Calculated properties

Crystal  Symmetry  System  Functional  Remark  Result  experiment
rhombohedral LaFeO3  -  under uniaxial strain of -1% in the [11-20] direction  r²SCAN  -  density of electronic states g(E) within roughly 0.2 eV on either side of the Fermi level 0.188 states/eV per atom; degree of spin polarisation around EF -17.41 %; maximum local spin moment 3.903 μ_B; energy difference ΔE with respect to the unstrained lattice 0.835 meV atom⁻¹; axial stress under uniaxial loading (tensile positive) -2.023 GPa  unstrained LaFeO3 (Pnma): ordered moment 4.65 μB (for Fe, 43 K, neutron powder diffraction)
C28H22O2S4  P21/c  -  r2SCAN+D3(BJ)  -  softest optical mode frequency at q = 0 (negative if unstable) 18.85 1/cm  -
Co3NiCu2  P4mm, tetragonal  -0.5% isotropic strain within the (001) plane  PBEsol  -  mean atomic volume 10.7 A^3/atom  -
VFeAu4  Cmmm, orthorhombic  -  r²SCAN  doubtful  mean atomic volume 16.4 A^3/atom  -
Mg4La4N4SO3  Cm  +4.5% biaxial strain in the (001) plane  r²SCAN  -  energy difference ΔE with respect to the unstrained lattice 20.00 meV atom⁻¹; average in-plane normal stress (+ tensile, − compressive) 4.120 GPa  -
Au2CuBi  Fm-3m, cubic  -  PET-MAD-S 1.6 (machine-learned potential)  without LO-TO splitting  top zone-centre optical mode 74 1/cm  -
Ti2MoRh  Fm-3m, cubic  -  PET-OMat-S (machine-learned potential)  -  bulk modulus 185 GPa  -
Ba2Mg4Au2ZnCd  P4mm, tetragonal  -  HSE06  -  ΔHf -0.39 eV per atom  -
YCuSnS3  P21/m, monoclinic  +1.5% isotropic strain within the (001) plane  PET-OMAD-S (machine-learned potential)  -  mean atomic volume 21.0 A^3/atom  -
HgV2O6  Amm2, orthorhombic  -  PBEsol  -  ΔHf -1.78 eV per atom  -
BaP2O4H4  Ccce, orthorhombic  +1% strain along [001], no Poisson relaxation  BLYP+D3(BJ)  doubtful: it relaxed to a cell whose proportions differ from the given one's by over 8%  electron effective mass m* 0.59 mₑ  -
chalcopyrite CuBSe2  -  -  PET-OMAD-S (machine-learned potential)  -  mean atomic volume 16.5 A^3/atom  -